Simulation summary

## Mg$_{2}$NiAg [#225]
r2SCAN results
mass density: 5.651 g/cm^3
mean nearest-neighbour (NN) spacing: 2.738 angstrom
cell parameter a: 6.324 angstrom
mean bond length between the Ni site and its 8 nearest neighbours: 2.738 angstrom

## K$_{3}$AgC$_{4}$N$_{4}$ [#161]
r2SCAN results
ΔH$_{f}$: -0.3 eV atom⁻¹

## Cd$_{3}$HgSn$_{4}$S$_{4}$ [#8], uniaxial strain ε = -1% along [001]
r2SCAN results
average DOS within approximately ±0.4 eV of the Fermi level: 0.196 states/eV per atom

## CuSiS$_{3}$ [#12]
r²SCAN+rVV10 results
average DOS within approximately ±0.2 eV of the Fermi level: 0.256 states/eV per atom
spin polarization around the Fermi energy: -46.91 %
max. atomic spin moment m$_{s}$: 0.372 μB

## ScGaAlN$_{3}$ [#107]
PBE0 results
calculated band gap: 2.7 eV

## HfScZnGa [#216]
LDA results
ΔH$_{f}$: -0.4 eV atom⁻¹

## Ag$_{4}$SiGeO$_{6}$ [#8]
revTPSS results
average DOS within approximately ±0.4 eV of the Fermi level: 0.293 states/eV per atom

## stannite-type CZTS
rSCAN results
remark: doubtful: it includes the strain energy of another functional's geometry
ΔH$_{f}$: -0.6 eV atom⁻¹
observed: Cu2ZnSnS4 (I-4): formation enthalpy = -468 kJ/mol (at 298 K, by reaction calorimetry from simple sulphides)